ordered MnSe0.5Te0.5 in Pmmn, under biaxial strain of +3% in the (001) plane | LAK (remark: not the ground state) | density of states within about 0.2 eV of the Fermi level: 0.062 states/eV per atom | spin polarisation near the Fermi level: 91.68 % | largest spin moment on one atom: 4.528 μB
intermetallic Mn3Pb in P6_3/mmc, external pressure of 2 GPa | GGA-PBEsol | density of states within about 0.2 eV of the Fermi level: 1.354 states/eV per atom | spin polarisation near the Fermi level: 40.87 % | shear modulus (Hill average): 61.83 GPa | Young's modulus (Hill average): 162.3 GPa | elastic constant C11: 208.7 GPa | elastic constant C12: 98.99 GPa
B2 GaCo in Pm-3m, under biaxial strain of -0.75% in the (111) plane | WC | density of states within about 0.2 eV of the Fermi level: 0.700 states/eV per atom | mean Fermi velocity: 2.649 10⁵ m/s
intermetallic Mg2NiCu3 in R-3m | optB88-vdW | density of states within about 0.2 eV of the Fermi level: 0.348 states/eV per atom
LaIr2Sn2 in I4/mmm, on the lattice of LaIr2Ga2 | GGA-PBEsol | density of states within about 0.2 eV of the Fermi level: 0.527 states/eV per atom | shear modulus (Hill average): 64.63 GPa | Young's modulus (Hill average): 179.2 GPa | elastic constant C11: 304.4 GPa | elastic constant C12: 203.2 GPa | elastic constant C13: 256.3 GPa
intermetallic Nb2Ag in Cmmm | mTASK | density of states within about 0.2 eV of the Fermi level: 0.781 states/eV per atom
intermetallic Ti2V3Rh in R-3m, in the Hf2V3Rh lattice | OFR2 | density of states within about 0.2 eV of the Fermi level: 0.622 states/eV per atom
niobium titanium nitride NbTi4N5 in I4/mmm | rev-vdW-DF2 | density of states within about 0.2 eV of the Fermi level: 0.420 states/eV per atom
Mo3Ru2 in R-3m | HSE | density of states within about 0.2 eV of the Fermi level: 0.633 states/eV per atom
intermetallic PrAg2Ga2 in I4/mmm | WC | density of states within about 0.2 eV of the Fermi level: 3.291 states/eV per atom | spin polarisation near the Fermi level: 80.12 % | largest spin moment on one atom: 2.104 μB
platinum silver fluoride PtAgF4 in C2/m | vdW-DF-C09 | density of states within about 0.2 eV of the Fermi level: 0.698 states/eV per atom
TaPt in Pm-3m | GGA-PBEsol | density of states within about 0.2 eV of the Fermi level: 1.335 states/eV per atom | mean Fermi velocity: 4.567 10⁵ m/s
intermetallic Fe3Sn in P6_3/mmc, FM configuration | GGA-PBEsol | density of states within about 0.2 eV of the Fermi level: 0.649 states/eV per atom | spin polarisation near the Fermi level: -6.04 % | largest spin moment on one atom: 2.206 μB [expt.: Fe3Sn (P63/mmc): ordered moment 2.27 μB (single crystal, for Fe, 2 K, SQUID saturation magnetisation per Fe)]
α-ThSi2-type lanthanum disilicide | GGA-PBEsol | density of states within about 0.2 eV of the Fermi level: 0.521 states/eV per atom
intermetallic MnFe3Co2Pd4 in Pmm2 | HSE03 | density of states within about 0.2 eV of the Fermi level: 0.433 states/eV per atom | spin polarisation near the Fermi level: -51.78 % | largest spin moment on one atom: 3.926 μB
molybdenum titanium sulfide Mo2TiS6 in P-31m | LDA | density of states within about 0.2 eV of the Fermi level: 0.512 states/eV per atom
intermetallic Ag8Zr in I4/mmm | LDA | density of states within about 0.2 eV of the Fermi level: 0.639 states/eV per atom
PNO2H6 in C2/m | mBEEF | density of states within about 0.2 eV of the Fermi level: 0.504 states/eV per atom
intermetallic Cd5Cu in Cmmm | SCAN+rVV10 (remark: doubtful: the k-mesh, or the interpolation on it, may be too coarse) | density of states within about 0.2 eV of the Fermi level: 0.344 states/eV per atom
NbW2S3Te3 in Cm, -1.2% biaxial strain in the (100) plane | HSE06+D3(BJ) | density of states within about 0.2 eV of the Fermi level: 0.309 states/eV per atom
intermetallic Co3Rh3Pt2 in Pmm2, in the Fe3Co3Pt2 lattice | r²SCAN | density of states within about 0.2 eV of the Fermi level: 0.719 states/eV per atom | spin polarisation near the Fermi level: -31.07 % | largest spin moment on one atom: 2.148 μB
intermetallic Co6AgCu in C2/m | r²SCAN | density of states within about 0.2 eV of the Fermi level: 0.769 states/eV per atom | spin polarisation near the Fermi level: -69.27 % | largest spin moment on one atom: 1.982 μB
titanium niobium vanadium silicide Ti2NbVSi4 in Pmmm, under biaxial strain of -3% in the (010) plane | TPSS | density of states within about 0.2 eV of the Fermi level: 0.465 states/eV per atom
intermetallic V2Rh3Pt in Cmmm, [010]–[001] shear strain: +3% | MS-B86bl | density of states within about 0.2 eV of the Fermi level: 0.922 states/eV per atom
Ta3Nb2Rh in P4/mmm, +0.75% biaxial strain in the (001) plane | GAM | density of states within about 0.2 eV of the Fermi level: 0.876 states/eV per atom
intermetallic Fe2Co2Ga in R-3m | r²SCAN | density of states within about 0.2 eV of the Fermi level: 0.499 states/eV per atom | spin polarisation near the Fermi level: -41.45 % | shear modulus (Hill average): 94.65 GPa | Young's modulus (Hill average): 240.2 GPa | elastic constant C11: 333.6 GPa | elastic constant C12: 103.0 GPa
yttrium ruthenium thallium germanide Y3RuTl3Ge2 in P-62m | GGA-PBEsol | density of states within about 0.2 eV of the Fermi level: 0.383 states/eV per atom | shear modulus (Hill average): 45.24 GPa | Young's modulus (Hill average): 115.5 GPa | elastic constant C11: 139.2 GPa | elastic constant C12: 55.42 GPa | elastic constant C13: 64.36 GPa
Hf3SSe3Te2 in P3m1 | LDA | density of states within about 0.2 eV of the Fermi level: 0.222 states/eV per atom
InSe in I4/mmm, +0.5% biaxial strain in the (001) plane | r²SCAN | density of states within about 0.2 eV of the Fermi level: 0.048 states/eV per atom | energy relative to the unstrained cell: 0.300 meV/atom | mean in-plane stress, positive in tension: 0.522 GPa
RuIrCo4 in C2/m | r²SCAN | density of states within about 0.2 eV of the Fermi level: 0.932 states/eV per atom | spin polarisation near the Fermi level: -45.98 % | largest spin moment on one atom: 2.094 μB
Fe6PtPdNi2 in P4mm, -4.5% biaxial strain in the (001) plane, other dimensions held | r²SCAN | density of states within about 0.2 eV of the Fermi level: 0.541 states/eV per atom | spin polarisation near the Fermi level: -51.87 % | largest spin moment on one atom: 2.914 μB
intermetallic Sc5RhAg4 in P4/mmm | r²SCAN | density of states within about 0.2 eV of the Fermi level: 0.724 states/eV per atom